| Crystal | Space group | Theory | Result | measured |
|---|---|---|---|---|
| InPS4 | I-4 | r2SCAN meta-GGA | a 5.772 Å; lattice parameter c 9.016 Å | a = 5.59 Å (tetragonal) |
| α-MoSi2 | I4/mmm | GGA-PBE | a 3.217 Å; lattice parameter c 7.873 Å | a = 3.19, c = 7.83 Å (C11b) |
| 1T-TiTe2 | - | r2SCANh | a 3.807 Å; lattice parameter c 6.924 Å | a = 3.764 Å (CdI2 type, X-ray diffraction) |
| LaIr3 | R-3m | r2SCAN meta-GGA | a 5.388 Å; lattice parameter c 26.555 Å | a = 5.32, c = 26.34 Å (rhombohedral PuNi3 type, hexagonal setting, diffraction) |
| LiN3 | C2/m | HSE06 hybrid DFT | a 5.616 Å; b-axis lattice constant 3.343 Å; lattice parameter c 4.913 Å; crystallographic angle β 106.91 deg | a = 5.627, b = 3.319, c = 4.979 Å (on the paper's own axes) |
| monoclinic HfO2 | P21/c | RPBE | a 5.203 Å; b-axis lattice constant 5.241 Å; lattice parameter c 5.402 Å; crystallographic angle β 99.69 deg | a = 5.117, b = 5.175, c = 5.291 Å (on the paper's own axes) |
| Ag2Nb(S2)(P2S6) | Pnma | GGA-PBEsol | a 12.094 Å; b-axis lattice constant 26.263 Å; lattice parameter c 6.766 Å | a = 12.219, b = 26.372, c = 6.752 Å (diffraction, on the paper's own axes) |
| tetragonal scheelite VBiO4 | I41/a | optB88-vdW | a 5.151 Å; lattice parameter c 11.709 Å | a = 5.147, c = 11.722 Å (tetragonal scheelite type) |
| Bi2Mg2Ca | P-3m1 | optB88-vdW | a 4.759 Å; lattice parameter c 7.665 Å | a = 4.73, c = 7.68 Å (Al2CaSi2 type, X-ray diffraction) |
| fluorite-type LaH2 | - | rVV10 | a 5.687 Å | a = 5.667 Å (fluorite, X-ray diffraction) |
| IrS2 | Pnma | HSE06 hybrid DFT | a 19.759 Å; b-axis lattice constant 3.565 Å; lattice parameter c 5.618 Å | a = 19.791, b = 3.567, c = 5.624 Å (diffraction, on the paper's own axes) |
| HgBaSe2 | Pmc21 | HSEsol | a 4.348 Å; b-axis lattice constant 14.809 Å; lattice parameter c 7.569 Å | a = 4.358, b = 14.881, c = 7.59 Å (153 K, diffraction, on the paper's own axes) |
| rock-salt ZrC | Fm-3m | rVV10 | a 4.740 Å | a = 4.696 Å (polycrystal, 97.3% dense, XRD with Si internal standard) |
| β-SrCN2 | - | SCAN | a 3.944 Å; lattice parameter c 15.091 Å | a = 3.973, c = 15.028 Å (293 K, diffraction) |
| HoB2 | P6/mmm | vdW-DF-cx | a 3.271 Å; lattice parameter c 3.809 Å | a = 3.281, c = 3.813 Å (diffraction) |
| titanite-type CaSi2O5 | C2/c | vdW-DF2 | a 6.490 Å; b-axis lattice constant 8.573 Å; lattice parameter c 6.671 Å; crystallographic angle β 113.41 deg | a = 6.342 Å (single crystal, single-crystal X-ray diffraction at room pressure, on the paper's own axes) |
| O'3-NiNaO2 | - | PBE0 | a 5.342 Å; b-axis lattice constant 2.805 Å; lattice parameter c 5.591 Å; crystallographic angle β 110.96 deg | a = 5.319, b = 2.845, c = 5.583 Å (Rietveld refinement of powder X-ray and neutron diffraction, on the paper's own axes) |
| YAB (YAl3(BO3)4) | R32 | B3LYP | a 9.313 Å; lattice parameter c 7.309 Å | a = 9.287 Å |
| Ni5Pr | P6/mmm | vdW-DF2 | a 5.128 Å; lattice parameter c 4.079 Å | a = 4.957, c = 3.976 Å (CaCu5 type) |
| galena (PbS) | Fm-3m | revTPSS | a 5.964 Å | a = 5.93 Å (powder X-ray diffraction) |
| monoclinic Al2SrO4 | - | rVV10 | a 5.221 Å; b-axis lattice constant 8.888 Å; lattice parameter c 8.491 Å; crystallographic angle β 93.54 deg | a = 8.447, b = 8.816, c = 5.163 Å (diffraction, on the paper's own axes) |
| Ag2Sc | I4/mmm | GGA-PBEsol | a 3.504 Å; lattice parameter c 8.805 Å | a = 3.519, c = 8.992 Å (MoSi2 type) |
| SiP2O7 | Pa-3 | BLYP | a 7.776 Å | a = 7.46 Å (cubic high-temperature form, X-ray powder diffraction) |
| CuBiOSe | P4/nmm | r2SCAN+rVV10 | a 3.902 Å; lattice parameter c 8.955 Å | a = 3.922, c = 8.916 Å (ZrCuSiAs-type tetragonal, ceramic, 300 K, XRD Rietveld refinement) |